Calculated properties

Q: What does r2SCAN give for orthorhombic AlMnYS$_{4}$ [Imma, #74]?
A: The band gap pressure coefficient is -30.5 meV/GPa, the calculated bandgap volume deformation potential α$_{V}$ is 2.43 eV, the calculated direct-gap volume deformation potential a$_{V}$ is 2.43 eV, the log-log slope of magnetic moment versus volume is 0.13 and the bulk modulus of elasticity is 79.6 GPa.

Task: estimate the r2SCAN result for cubic AlIrNiZr [F$\bar{4}$3m, #216].
Answer: band gap pressure coefficient -0.8 meV/GPa, calculated bandgap volume deformation potential α$_{V}$ 0.16 eV, calculated direct-gap volume deformation potential a$_{V}$ 0.39 eV, log-log slope of magnetic moment versus volume 0.91 and bulk modulus of elasticity 192 GPa

Q: What does r2SCAN give for α-quartz-type BeF$_{2}$?
A: The band gap pressure coefficient is 165 meV/GPa, the calculated bandgap volume deformation potential α$_{V}$ is -4.00 eV, the calculated direct-gap volume deformation potential a$_{V}$ is -3.45 eV and the bulk modulus of elasticity is 24.3 GPa.
When BeF2 (amorphous) is measured, the bulk modulus is 19 GPa (adiabatic).

Q: What does r2SCAN give for monoclinic NaInCr$_{2}$O$_{8}$·2H$_{2}$O [C2/m, #12]?
A: The band gap pressure coefficient is 0.3 meV/GPa, the calculated bandgap volume deformation potential α$_{V}$ is -0.01 eV, the calculated direct-gap volume deformation potential a$_{V}$ is -0.01 eV and the bulk modulus of elasticity is 40.1 GPa.

Task: estimate the r2SCAN result for 2-MnP$_{4}$ [P$\bar{1}$, #2].
Answer: band gap pressure coefficient 10.2 meV/GPa, calculated bandgap volume deformation potential α$_{V}$ -1.45 eV, calculated direct-gap volume deformation potential a$_{V}$ -1.45 eV and bulk modulus of elasticity 142 GPa

Task: estimate the r2SCAN+rVV10 result for Pt(NO3)2 [P21/c].
Answer: band gap pressure coefficient -71.2 meV/GPa, calculated bandgap volume deformation potential α$_{V}$ 1.93 eV, calculated direct-gap volume deformation potential a$_{V}$ 1.86 eV and bulk modulus of elasticity 27.1 GPa

Q: What does r2SCAN give for HgB4O7 [Pmn21]?
A: The band gap pressure coefficient is 34.6 meV/GPa, the calculated bandgap volume deformation potential α$_{V}$ is -4.97 eV, the calculated direct-gap volume deformation potential a$_{V}$ is -6.62 eV and the bulk modulus of elasticity is 143 GPa.

Q: What does r2SCAN give for orthorhombic CsV$_{2}$O$_{13}$I$_{3}$ [Ima2, #46]?
A: The band gap pressure coefficient is -94.5 meV/GPa, the calculated bandgap volume deformation potential α$_{V}$ is 2.75 eV, the calculated direct-gap volume deformation potential a$_{V}$ is 2.80 eV and the bulk modulus of elasticity is 29.1 GPa.

Q: What does r2SCAN+U give for monoclinic IrCoSr$_{3}$O$_{6}$ [C2/c, #15]?
A: The band gap pressure coefficient is 2.8 meV/GPa, the calculated bandgap volume deformation potential α$_{V}$ is -0.33 eV, the calculated direct-gap volume deformation potential a$_{V}$ is -0.25 eV, the log-log slope of magnetic moment versus volume is 0.00 and the bulk modulus of elasticity is 118 GPa.

Task: estimate the r2SCAN+U result for trigonal MnZnCaF$_{6}$ [P$\bar{3}$1c, #163].
Answer: band gap pressure coefficient -16.3 meV/GPa, calculated bandgap volume deformation potential α$_{V}$ 1.31 eV, calculated direct-gap volume deformation potential a$_{V}$ 1.34 eV, log-log slope of magnetic moment versus volume 0.00 and bulk modulus of elasticity 80.6 GPa

Q: What does r2SCAN give for orthorhombic TaBiO$_{4}$ [Pnc2, #30]?
A: The band gap pressure coefficient is -38.7 meV/GPa, the calculated bandgap volume deformation potential α$_{V}$ is 4.00 eV and the bulk modulus of elasticity is 103 GPa.

Q: What does r2SCAN+rVV10 give for triclinic C$_{10}$H$_{16}$N$_{2}$S$_{4}$ [P$\bar{1}$, #2]?
A: The band gap pressure coefficient is -61.1 meV/GPa, the calculated bandgap volume deformation potential α$_{V}$ is 0.67 eV, the calculated direct-gap volume deformation potential a$_{V}$ is 0.66 eV and the bulk modulus of elasticity is 11.0 GPa.

Q: What does r2SCAN give for Na2ZnV2O7 [P-421m]?
A: The band gap pressure coefficient is -7.3 meV/GPa, the calculated bandgap volume deformation potential α$_{V}$ is 0.31 eV, the calculated direct-gap volume deformation potential a$_{V}$ is 0.40 eV and the bulk modulus of elasticity is 42.7 GPa.

Q: What does r2SCAN+U give for orthorhombic InMn$_{2}$O$_{5}$ [Pbam, #55]?
A: The band gap pressure coefficient is 9.2 meV/GPa, the calculated bandgap volume deformation potential α$_{V}$ is -1.30 eV, the calculated direct-gap volume deformation potential a$_{V}$ is -1.36 eV, the log-log slope of magnetic moment versus volume is 0.33 and the bulk modulus of elasticity is 142 GPa.

Task: estimate the r2SCAN+rVV10 result for FeC4PH12Br4 [F-43m].
Answer: band gap pressure coefficient -118 meV/GPa, calculated bandgap volume deformation potential α$_{V}$ 1.01 eV, calculated direct-gap volume deformation potential a$_{V}$ 0.92 eV, log-log slope of magnetic moment versus volume 0.05 and bulk modulus of elasticity 8.6 GPa

Task: estimate the r2SCAN result for monoclinic Li$_{3}$GdB$_{2}$O$_{6}$ [P2$_{1}$/c, #14].
Answer: band gap pressure coefficient 46.8 meV/GPa, calculated bandgap volume deformation potential α$_{V}$ -3.96 eV, calculated direct-gap volume deformation potential a$_{V}$ -3.96 eV, log-log slope of magnetic moment versus volume 0.01 and bulk modulus of elasticity 84.6 GPa

Task: estimate the r2SCAN+rVV10 result for rhombohedral BaPb$_{2}$C$_{2}$O$_{6}$F$_{2}$ [R$\bar{3}$m, #166].
Answer: band gap pressure coefficient -16.7 meV/GPa, calculated bandgap volume deformation potential α$_{V}$ 0.91 eV, calculated direct-gap volume deformation potential a$_{V}$ 1.20 eV and bulk modulus of elasticity 54.4 GPa

Q: What does r2SCAN give for Ca2AlTaO6 [P21/c]?
A: The band gap pressure coefficient is 14.4 meV/GPa, the calculated bandgap volume deformation potential α$_{V}$ is -2.76 eV, the calculated direct-gap volume deformation potential a$_{V}$ is -2.97 eV and the bulk modulus of elasticity is 192 GPa.

Task: estimate the r2SCAN result for orthorhombic GaScZnO$_{4}$ [Imma, #74].
Answer: band gap pressure coefficient 30.8 meV/GPa, calculated bandgap volume deformation potential α$_{V}$ -5.44 eV, calculated direct-gap volume deformation potential a$_{V}$ -5.45 eV and bulk modulus of elasticity 176 GPa

Task: estimate the r2SCAN result for calcite-type ScBO3 [R-3c].
Answer: band gap pressure coefficient 26.7 meV/GPa, calculated bandgap volume deformation potential α$_{V}$ -4.55 eV, calculated direct-gap volume deformation potential a$_{V}$ -4.55 eV and bulk modulus of elasticity 170 GPa
As measured, it has a bulk modulus of 166 GPa (synchrotron powder XRD in a diamond anvil cell at room temperature).

Q: What does r2SCAN give for orthorhombic V$_{2}$Ti$_{2}$AlS$_{8}$ [Imm2, #44]?
A: The band gap pressure coefficient is -21.1 meV/GPa, the calculated bandgap volume deformation potential α$_{V}$ is 1.50 eV, the calculated direct-gap volume deformation potential a$_{V}$ is 1.50 eV, the log-log slope of magnetic moment versus volume is 0.21 and the bulk modulus of elasticity is 70.9 GPa.

Q: What does r2SCAN+U give for SrCr2(SeO3)4 [P2/m]?
A: The band gap pressure coefficient is 12.0 meV/GPa, the calculated bandgap volume deformation potential α$_{V}$ is -0.68 eV, the calculated direct-gap volume deformation potential a$_{V}$ is -1.19 eV, the log-log slope of magnetic moment versus volume is 0.06 and the bulk modulus of elasticity is 56.9 GPa.

Task: estimate the r2SCAN+rVV10 result for monoclinic OsO$_{3}$F$_{2}$ [P2$_{1}$/c, #14].
Answer: band gap pressure coefficient -10.9 meV/GPa, calculated bandgap volume deformation potential α$_{V}$ 0.26 eV, calculated direct-gap volume deformation potential a$_{V}$ -0.11 eV and bulk modulus of elasticity 23.5 GPa

Q: What does r2SCAN give for monoclinic GeP$_{7}$ [P2$_{1}$/c, #14]?
A: The band gap pressure coefficient is -61.3 meV/GPa, the calculated bandgap volume deformation potential α$_{V}$ is 1.68 eV, the calculated direct-gap volume deformation potential a$_{V}$ is 2.80 eV and the bulk modulus of elasticity is 27.4 GPa.

Task: estimate the r2SCAN+rVV10 result for RbAs [P212121].
Answer: band gap pressure coefficient 69.8 meV/GPa, calculated bandgap volume deformation potential α$_{V}$ -1.27 eV, calculated direct-gap volume deformation potential a$_{V}$ -1.27 eV and bulk modulus of elasticity 18.2 GPa

Q: What does r2SCAN give for rhombohedral LuCa$_{2}$SbO$_{6}$ [R$\bar{3}$, #148]?
A: The band gap pressure coefficient is 49.8 meV/GPa, the calculated bandgap volume deformation potential α$_{V}$ is -7.33 eV, the calculated direct-gap volume deformation potential a$_{V}$ is -6.07 eV and the bulk modulus of elasticity is 147 GPa.

Task: estimate the r2SCAN result for La2H4Se [R-3m].
Answer: band gap pressure coefficient 2.2 meV/GPa, calculated bandgap volume deformation potential α$_{V}$ -0.16 eV, calculated direct-gap volume deformation potential a$_{V}$ -0.16 eV and bulk modulus of elasticity 71.3 GPa

Q: What does r2SCAN give for Sr2MgHfS5 [Cmc21]?
A: The band gap pressure coefficient is -84.4 meV/GPa, the calculated bandgap volume deformation potential α$_{V}$ is 3.32 eV, the calculated direct-gap volume deformation potential a$_{V}$ is 2.96 eV and the bulk modulus of elasticity is 39.3 GPa.

Q: What does r2SCAN give for SrZn3(CO3)4 [R32]?
A: The band gap pressure coefficient is 28.7 meV/GPa, the calculated bandgap volume deformation potential α$_{V}$ is -3.18 eV, the calculated direct-gap volume deformation potential a$_{V}$ is -3.28 eV and the bulk modulus of elasticity is 111 GPa.

Task: estimate the r2SCAN+rVV10 result for HgC4N2H4Cl2 [Imma].
Answer: band gap pressure coefficient -177 meV/GPa, calculated bandgap volume deformation potential α$_{V}$ 3.13 eV, calculated direct-gap volume deformation potential a$_{V}$ 2.87 eV and bulk modulus of elasticity 17.7 GPa

Task: estimate the r2SCAN result for GeSiO4 [P3121].
Answer: band gap pressure coefficient 53.5 meV/GPa, calculated bandgap volume deformation potential α$_{V}$ -2.25 eV, calculated direct-gap volume deformation potential a$_{V}$ -2.51 eV and bulk modulus of elasticity 42.1 GPa

Q: What does r2SCAN+rVV10 give for CrGeSe3 [P21/m]?
A: The band gap pressure coefficient is -19.6 meV/GPa, the calculated bandgap volume deformation potential α$_{V}$ is 0.64 eV, the calculated direct-gap volume deformation potential a$_{V}$ is 0.95 eV, the log-log slope of magnetic moment versus volume is 0.30 and the bulk modulus of elasticity is 32.8 GPa.